Calculated properties

[r²SCAN] MoFe7As16 (No. 10): mean atomic volume = 15.9 Å3/atom
[r²SCAN] Li5Ba6Cu5MgGe4Si2S24 (P1): mean atomic volume = 22.8 Å3/atom
[r²SCAN] CoZr2SnTe2 (P-4m2): mean atomic volume = 22.5 Å3/atom
[r²SCAN] PrNiSiN (No. 129): mean atomic volume = 14.9 Å3/atom
[r2SCAN+rVV10] CdZn3Se4 (No. 121): mean atomic volume = 23.8 Å3/atom
[HSE] CuGaW2O8 (C2/c): mean atomic volume = 10.9 Å3/atom
[r²SCAN] Rh2MnAl (No. 225): mean atomic volume = 13.6 Å3/atom
[r2SCAN+rVV10] RaBi2Te4 (No. 62): mean atomic volume = 37.7 Å3/atom
[r²SCAN] Co2ZrGe (No. 62): mean atomic volume = 14.4 Å3/atom
[r²SCAN] VW3Hg (No. 129): mean atomic volume = 16.6 Å3/atom
[r2SCAN0] CsCa23Zr3TaO32 (No. 42): mean atomic volume = 14.7 Å3/atom
[r²SCAN] RuPt4 (No. 129): mean atomic volume = 14.9 Å3/atom
[r²SCAN] SrSiO3 (No. 2): mean atomic volume = 14.2 Å3/atom [experimental value: SrSiO3 (C2/c): volume = 14.92 Å³/atom (293 K, diffraction)]
[r²SCAN] NbWB (No. 63): mean atomic volume = 12.9 Å3/atom
[r2SCAN+rVV10] CdTe (No. 58): mean atomic volume = 34.0 Å3/atom [experimental value: CdTe (F-43m): volume = 34.01 Å³/atom (diffraction)]
[r²SCAN] Ta16W16O87Te (No. 160): mean atomic volume = 16.1 Å3/atom
[r²SCAN] Ir3PtP2 (No. 109): mean atomic volume = 14.4 Å3/atom
[r²SCAN] Li21Pd16H21 (No. 139): mean atomic volume = 9.9 Å3/atom
[r²SCAN] Hf7C5Bi4 (P-3m1): mean atomic volume = 18.7 Å3/atom
[r2SCAN+rVV10] GeSi13C14 (P3): mean atomic volume = 10.4 Å3/atom
[r2SCAN+U] PbNi37O38 (No. 148): mean atomic volume = 9.4 Å3/atom
[r2SCAN+rVV10] LiZnGaSi3S3 (No. 26): mean atomic volume = 19.8 Å3/atom
[r²SCAN] Sr2CoVAsO3 (No. 129): mean atomic volume = 14.7 Å3/atom
[HSE] MgBe3S4 (No. 186): mean atomic volume = 16.2 Å3/atom